## TiNbMo₂ (No. 44), under biaxial strain of -2.25% in the (001) plane
DFT-PBE results
theoretical bandgap: 0.0 eV

## tetragonal SrHfO₃ (No. 140), under biaxial strain of -0.75% in the (001) plane
HSEsol results
theoretical bandgap: 5.7 eV
experiment: unstrained SrHfO3 (cubic perovskite, Pm-3m): band gap 6.1 eV

## rhombohedral KNbO₃, [0001] axis strained uniaxially by -2%
rSCAN results
theoretical bandgap: 2.7 eV

## YScGa₂N₄ (No. 82)
DFT (r2SCAN) results
theoretical bandgap: 2.9 eV

## TaMo2 (I4/mmm)
rSCAN results
theoretical bandgap: 0.0 eV

## SnSi4C5 (R3m), +3% biaxial strain in the (0001) plane, other dimensions held
hybrid DFT (HSE06) results
theoretical bandgap: 1.8 eV

## CuPt-ordered In₀.₅Ga₀.₅Sb, [0001] axis strained uniaxially by -1%
DFT-PBE results
theoretical bandgap: 0.0 eV
experiment: unstrained In0.5Ga0.5Sb (alloy, F-43m): band gap 0.43 eV

## NaOH (No. 57)
GW (G0W0@PBE) results
theoretical bandgap: 6.3 eV

## TiMoN₂ (No. 156)
AM05 results
theoretical bandgap: 0.0 eV

## Ca₃Cu₂O₄Cl₂ (No. 139), [001] axis strained uniaxially by +1.2%
DFT-PBEsol results
theoretical bandgap: 0.0 eV
experiment: unstrained Ca3Cu2O4Cl2 (I4/mmm): band gap 1.4 eV (single crystal, 77 K, scanning tunnelling spectroscopy)

## Ga₂AlN₃ (No. 156)
HSE06@PBE results
theoretical bandgap: 3.7 eV
experiment: Ga2AlN3 (alloy, P63mc): band gap 4.09 eV (film, photoluminescence peak)

## PbSi₃C₃Sn (No. 156), [11-20] axis strained uniaxially by +1.5%
DFT (LDA) results
theoretical bandgap: 0.0 eV